DFT results

| crystal | symmetry | case | method | remark | result | measured |
|---|---|---|---|---|---|---|
| Ga₄S₂SeTe | - | freestanding sheet | r²SCAN | - | direction-averaged hole mass m_h (harmonic mean) 0.233 m_e | - |
| HfN₃NbW | #44 | at 16 GPa | r2SCAN+rVV10 | - | DOS within ~0.2 eV of E_F 0.342 states/eV per atom | - |
| rutile titanium(IV) oxide | - | - | PW91 | - | theoretical lowest direct bandgap 1.875 eV | smallest direct gap = 3.2 eV (rutile) |
| Cs₂GeI₆Pb | #225 | +3% (001) biaxial strain, out-of-plane dimension fixed | PBEsol | - | m_e* 0.14 m_e | - |
| YbMg2Sb2 | P-3m1 | +1.5% biaxial strain in the (0001) plane | r²SCAN | 4f levels left out | theoretical lowest direct bandgap 1.667 eV | - |
| 4H-carborundum | #186 | initial symmetry P63mc, configuration 1 | r2SCAN+D3(BJ) | - | V/N 10.2 A^3/atom | SiC (27-layer polytype, R3m): volume = 10.34 Å³/atom (diffraction) |
| Li6NBr3 | Fm-3m | at 4 GPa | SevenNet-0 (machine-learned potential) | without LO-TO splitting | highest-frequency Γ mode without LO–TO splitting 661 1/cm | - |
| Hg2ClI | I4mm | +1% uniaxial strain along [110] | LDA | - | theoretical lowest direct bandgap 2.280 eV | - |
| ordered MgS₀.₅Se₀.₅ | #156 | - | PBE0@PBE | - | theoretical lowest direct bandgap 4.409 eV | - |
| ordered CdTe₀.₅S₀.₅ | #123 | - | PBE | - | mean Fermi speed 5.066 10⁵ m/s | - |
| AsBiNiRh | #156 | - | PBEsol | - | V/N 17.6 A^3/atom | - |
| Cu6TeSe5 | P3m1 | -1% biaxial strain in the (0001) plane | PBE | - | strain-induced change in total energy 1.511 meV per atom; average in-plane stress (tensile positive) -1.109 GPa | - |
| As₂CaCd₂ | #164 | - | r²SCAN | - | theoretical band gap 0.76 eV | - |
| AgFe₂LiO₆ | #155 | - | PBEsol | doubtful | DOS within ~0.2 eV of E_F 0.492 states/eV per atom; spin polarization around the Fermi energy -16.85 % | - |
| auricupride (AuCu₃) | - | shear strain of +1.5% between the [110] and [001] directions | PBEsol | - | average nearest-neighbor distance 2.624 Å; smallest first-neighbour distance of copper 2.624 Å; d_max from Cu to its first coordination shell 2.652 Å | - |
| BaCClHf | #160 | - | LDA | - | DOS within ~0.2 eV of E_F 0.379 states/eV per atom; mean Fermi speed 4.772 10⁵ m/s | - |
| LiAg2Cd | Fm-3m | - | r²SCAN | - | V/N 17.5 A^3/atom | - |
| wurtzite GaP | P63mc | +2% biaxial strain in the (0001) plane | GFN1-xTB (tight binding) | - | V/N 23.2 A^3/atom | unstrained GaP (F-43m): volume = 20.24 Å³/atom (diffraction) |
| wurtzite InP | P63mc | - | GFN1-xTB (tight binding) | - | G_Hill 25.04 GPa; Young's modulus E in the Hill approximation 66.88 GPa; elastic stiffness constant C11 102.2 GPa; elastic stiffness constant C12 53.12 GPa; elastic stiffness constant C13 43.17 GPa; elastic stiffness constant C33 126.6 GPa | InP (F-43m): shear modulus = 34.3 GPa (isotropic average of measured elastic constants), Young's modulus = 89 GPa |
| B₁₂LaPb | #123 | - | MACE-MPA-0 (machine-learned potential) | without LO-TO splitting | highest-frequency Γ mode without LO–TO splitting 1191 1/cm | - |
| ordered PbS₀.₇₅Se₀.₂₅ | #47 | -3.6% (001) biaxial strain, out-of-plane dimension fixed | r²SCAN | - | strain-induced change in total energy 32.57 meV per atom; average in-plane stress (tensile positive) -5.701 GPa | - |
| ilmenite-type potassium metaantimonate | - | - | PBEsol | - | m_e* 0.44 m_e | - |
| La3NiPbO8 | Cmcm | - | PBE+U | - | total magnetic moment per atom 0.23 μB per atom | - |
| ordered Hf₀.₅Ti₀.₅O₂ | #115 | at 6 GPa | TPSS | - | theoretical band gap 2.69 eV | Hf0.5Ti0.5O2 (orthorhombic, Pbcn): optical gap = 3.42 eV (film, annealed, indirect allowed transition, XPS Hf:Ti 0.38:0.62, optical absorption) |